With r2SCAN+rVV10, we obtain for cubic Rb₂KScI₆ (Fm3̄m) a mean atomic volume of 45.6 A^3/atom.

With r2SCAN meta-GGA, we obtain for monoclinic Sc₄GaTe₃ (P2/c) a mean atomic volume of 24.7 A^3/atom.

With r2SCAN meta-GGA, we obtain for monoclinic Sr₂MnN₂ (C2/m) a mean atomic volume of 18.2 A^3/atom.

With r2SCAN meta-GGA, we obtain for ZnGaSn (F-43m) a mean atomic volume of 21.4 A^3/atom.

With r2SCAN meta-GGA, we obtain for tetragonal Ti₈Sn (I4/mmm) a mean atomic volume of 17.7 A^3/atom.

Calculations on orthorhombic Gd₂O₂(CO₃) (Cmcm) with r2SCAN meta-GGA yield a mean atomic volume of 12.7 A^3/atom.

With r2SCAN+rVV10, we obtain for monoclinic C₈H₁₃ClN₄O₃ (C2) a mean atomic volume of 8.9 A^3/atom.

With r2SCAN+rVV10, we obtain for tetragonal Ba₃Sb₂ (I4̄2d) a mean atomic volume of 43.4 A^3/atom.

With r2SCAN meta-GGA, we obtain for Ni2In-type YbH₂ a mean atomic volume of 10.4 A^3/atom. In experiments on YbH2 (Fm-3m), the volume is 12.13 Å³/atom (diffraction).

Calculations on triclinic Ca₅Y₃Mn₃Ti₅O₂₄ (P1) with r2SCAN+U yield a mean atomic volume of 11.2 A^3/atom.

Calculations on LiBaBiS3 (Pnma) with r2SCAN meta-GGA yield a mean atomic volume of 24.7 A^3/atom.

Calculations on hexagonal Ti₄InC₂S (P6̄m2) with r2SCAN meta-GGA yield a mean atomic volume of 13.8 A^3/atom.

Calculations on orthorhombic Nb₂Co₃Ru₃ (Pmmm) with r2SCAN meta-GGA yield a mean atomic volume of 13.5 A^3/atom.

With r2SCAN meta-GGA, we obtain for Pd7AgSe2 (I4/mmm) a mean atomic volume of 16.7 A^3/atom.

Calculations on monoclinic Ba₂CoNi₄Ge₄ (C2/m) with r2SCAN meta-GGA yield a mean atomic volume of 19.3 A^3/atom.

Calculations on trigonal CsHgI (P3̄m1) with r2SCAN+rVV10 yield a mean atomic volume of 47.6 A^3/atom.